Simulation summary

Compound	Space group	Case	Functional	Remark	Result	lab value
ZnIn2Se4	P-42m	neutral Zn vacancy, 28-atom cell, from the pure elements	r2SCAN+D3(BJ)-ATM	-	ΔEf 3.37 eV	-
IrNiSi	F-43m	Ga on the Si site, 1 in 8	DFT-HSE06	-	electronic density of states near the Fermi level (within about 0.4 eV) 0.348 states/eV per atom	-
Ni8PtSi3	P1	close pair	GAM	-	electronic density of states near the Fermi level (within about 0.4 eV) 0.717 states/eV per atom	-
GdRu4Sn6	I-42m	-	DFT-HSE06	doubtful: it includes the strain energy of another functional's geometry	E_form -0.42 eV per atom	-
Y2Ag2ZrTiS8	C2/m	-	DFT-PBEsol	-	V/N 21.9 Å3/atom	-
MnGaGe	P4/nmm	-	DFT (LDA)	-	V/N 14.1 Å3/atom	-
monazite-type CaSO4	-	neutral vacancy on the O sublattice (site 3 of 4), 24-atom cell	DFT-PBEsol	-	calculated largest Eg near the Fermi energy 5.314 eV; calculated energy gap between occupied and unoccupied states 5.314 eV	-
Sc3RuCoGa4	P-6	-	DFT-PBEsol	-	V/N 16.0 Å3/atom	-
Tl6SI4	P4/mnc	neutral vacancy on the I sublattice, 44-atom cell	DFT-r2SCAN	-	mean outward NN displacement Δr around the defect -0.110 Å; max. displacement of host atoms 0.167 Å	-
α-cristobalite SiO2 (001)	-	10.6 Å film	N12-SX	-	calculated minimum vertical band gap 5.678 eV	bulk SiO2 (P42/mnm): optical gap = 8.75 eV (single crystal, 290 K, optical absorption threshold)
CoTeO3	Pnma	-	DFT-HSE06	not the ground state	lattice constant a 6.017 Å; cell length b 7.522 Å; length of lattice vector c 5.352 Å; ρ 6.431 g cm⁻³; mean nearest-neighbour (NN) spacing 1.942 Å; average distance between Co and its 6 nearest neighbours 2.168 Å	-
La4Ge2As	I-42d	Al substituting for Ge, 1 in 8	DFT-HSE06	-	ΔE_sub 1.60 eV	-